AcOI (P4/nmm)
functional: r²SCAN+D4
volume: 27.8 Å³/atom

As1 Mn1 Ni1 P1 (No. 156)
functional: r²SCAN
volume: 14.1 Å³/atom

Pd5SbAs (P4/mmm)
functional: r²SCAN
volume: 16.4 Å³/atom
expt.: Pd5SbAs (Fd-3m): volume = 16.53 Å³/atom (diffraction)

Ir2 P2 Y1 (No. 164)
functional: r²SCAN
volume: 17.2 Å³/atom

C1 Fe2 Ge2 Sc2 (No. 12)
functional: r²SCAN
volume: 14.8 Å³/atom

Hg1 K2 O2 (No. 139)
functional: r²SCAN
volume: 21.2 Å³/atom
expt.: volume = 21.47 Å³/atom (diffraction)

CaTiO₃ (calcium titanate) (No. 148), non-spin-polarized
functional: r²SCAN
volume: 12.1 Å³/atom
expt.: CaTiO3 (Pnma): volume = 11.17 Å³/atom (298 K, diffraction)

Nb1 S1 Ta1 (No. 129)
functional: optB86b-vdW
volume: 16.8 Å³/atom

CsPbF₃ (cesium lead fluoride) (No. 33)
functional: r²SCAN
volume: 22.1 Å³/atom
expt.: CsPbF3 (Pm-3m): volume = 22.12 Å³/atom (diffraction)

Mg6Hg3Ga2 (Ibam)
functional: r²SCAN
volume: 20.7 Å³/atom

Ac2SnTe4Se3 (P21/m)
functional: r²SCAN+rVV10
volume: 30.8 Å³/atom

TlBiTe₂ (thallium bismuth telluride) (No. 166)
functional: r²SCAN+rVV10
volume: 34.7 Å³/atom

titanite-type NaTiO(PO₄)
functional: r²SCAN+rVV10
volume: 11.1 Å³/atom

Y(CO₃)(OH) (No. 43)
functional: r²SCAN
volume: 10.4 Å³/atom

K₂PtI₆ (potassium hexaiodoplatinate) (No. 225)
functional: r²SCAN
volume: 39.8 Å³/atom
expt.: K2PtI6 (P4/mnc): volume = 37.90 Å³/atom (diffraction)

Sb1 Te3 (No. 164)
functional: optB86b-vdW
volume: 33.1 Å³/atom

Sb₂O₃ (antimony trioxide) (No. 45)
functional: r²SCAN+rVV10
volume: 16.3 Å³/atom
expt.: Sb2O3 (Fd-3m): volume = 17.34 Å³/atom (diffraction)

Li4BN2Cl (R-3m)
functional: r²SCAN
volume: 12.9 Å³/atom

WOBr4 (I4)
functional: r²SCAN+D4
volume: 26.9 Å³/atom

VO(OH)2 (Pmc21)
functional: r²SCAN+rVV10
volume: 8.3 Å³/atom

Sc3N2S (P-3m1)
functional: r²SCAN
volume: 13.3 Å³/atom

F1 In2 N3 Zn2 (No. 115)
functional: r²SCAN+rVV10
volume: 14.0 Å³/atom

As1 Bi1 Sn1 Te1 (No. 164)
functional: vdW-DF3-opt2
volume: 30.3 Å³/atom

Ir1 Li1 Lu2 (No. 225)
functional: GGA-PBEsol
volume: 18.9 Å³/atom

AgSbF₆ (silver hexafluoroantimonate) (No. 148)
functional: r²SCAN
volume: 15.8 Å³/atom
expt.: AgSbF6 (Ia-3): volume = 14.93 Å³/atom (diffraction)

BiOF (Pnma)
functional: r²SCAN+rVV10
volume: 15.8 Å³/atom
expt.: BiOF (P4/nmm): volume = 14.66 Å³/atom (diffraction)

Cl2 F4 Ge1 Rb2 (No. 139)
functional: r²SCAN
volume: 20.4 Å³/atom

Ga2IBr (Amm2)
functional: r²SCAN+rVV10
volume: 31.9 Å³/atom

NaInI₄ (sodium tetraiodoindate) (No. 31)
functional: r²SCAN+rVV10
volume: 41.8 Å³/atom
expt.: NaInI4 (P21/c): volume = 42.34 Å³/atom (diffraction)

Br3 Pb1 (No. 148)
functional: r²SCAN
volume: 34.5 Å³/atom

Sb2S3 (P21/m)
functional: r²SCAN+rVV10
volume: 25.0 Å³/atom
expt.: Sb2S3 (Pnma): volume = 24.25 Å³/atom (diffraction)

B1 O4 Sm1 Sr1 (No. 38)
functional: GGA-PBEsol
volume: 13.8 Å³/atom